Simulation summary

Compound & Symmetry & Case & Method & Remark & Incompressibility [GPa] & lab value \\
\hline
NaTaF6 & P42/mcm & - & r2SCAN & - & 31 & NaTaF6 (Fm-3m): bulk modulus 14.47 GPa (high-pressure powder diffraction) \\
Sn₂CoFeLa₆ & I4mm, tetragonal & - & SevenNet-l3i5 (machine-learned potential) & doubtful & 55 & - \\
Sn₂SrTe₃ & P-3m1, trigonal & - & HSE12 & - & 41 & - \\
AuCa₂P & R3m, rhombohedral & - & LC-ωPBE+SOC & - & 38 & - \\
Co₃Pt₂ & P-3m1, trigonal & - & EAM (force field) & - & 216 & - \\
Ti2Rh2Co2ZnAl & Imma & - & PBEsol & - & 208 & - \\
ordered Ga₀.₆₂₅Al₀.₃₇₅Bi & R3m, rhombohedral & - & PET-OMAD-S (machine-learned potential) & - & 40 & - \\
Pt₅Mn₃ & P4/mmm, tetragonal & - & PET-OMat-S (machine-learned potential) & not the ground state & 159 & - \\
V₂Ta₄Ge₅ & Ibam, orthorhombic & - & PET-OMat-S (machine-learned potential) & - & 177 & - \\
NiPt₂Ti₂ZrGe₃ & P1, triclinic & P1 ordering, 56% unlike pairs & PET-OMat-S+D3(BJ) (machine-learned potential) & - & 158 & - \\
Fe₃C₂ & Cmcm, orthorhombic & - & SevenNet-l3i5 (machine-learned potential) & - & 283 & - \\
AlIrTaLi & F-43m, cubic & - & optB86b-vdW & - & 185 & - \\
Ni₆VSi & P4/mmm, tetragonal & - & MACE-MPA-0 (machine-learned potential) & - & 216 & - \\
InAuSr & Pnma, orthorhombic & - & SevenNet-l3i5 (machine-learned potential) & - & 44 & - \\
Sn₆PdCu & R-3, rhombohedral & - & SevenNet-l3i5 (machine-learned potential) & - & 52 & - \\
CuCo₉WTa & R3m, rhombohedral & - & EAM (force field) & - & 186 & - \\
Ga₃Cr₇ & C2/m, monoclinic & - & PBEsol & doubtful & 150 & - \\
Ga₂Fe₃Cr₃ & Pmmm, orthorhombic & - & MACE-MPA-0 (machine-learned potential) & - & 143 & - \\
CuFe₄Hf & F-43m, cubic & - & r2SCAN & - & 154 & - \\
LiBrI₆ & R-3m, rhombohedral & - & PBEsol & - & 16 & - \\
Be₃Cd₂S₃Se₂ & Imm2, orthorhombic & - & PET-OMAD-S (machine-learned potential) & - & 72 & - \\
BaYRe4P4 & P4/mmm & at 3 GPa & HSE12s & - & 137 & - \\
UAsTe & P4/nmm, tetragonal & - & r2SCAN & - & 68 & - \\
FeHfSi & P4/nmm, tetragonal & - & PBEsol & - & 172 & - \\
PbW₃ & Pm-3n, cubic & - & PET-OMAD-S (machine-learned potential) & - & 240 & - \\
AlAuS₂ & P4₂/m, tetragonal & - & r2SCAN & - & 12 & - \\
Sc6SiTe4S & C2/m & - & PBEsol & - & 72 & - \\
ordered W₁.₅Mo₁.₅Pt & P-4m2, tetragonal & - & PET-OMat-S (machine-learned potential) & - & 261 & - \\
BiPd₃ & I4/mmm, tetragonal & - & r2SCAN & - & 139 & - \\
Ga₃PAs₂ & P-3m1, trigonal & - & PET-OMat-S (machine-learned potential) & - & 74 & - \\
MgHg3S4 & P-43m & - & MACE-MPA-0 (machine-learned potential) & - & 50 & - \\
Ga₂Al₂ScN₅ & Imm2, orthorhombic & - & PBEsol & - & 182 & - \\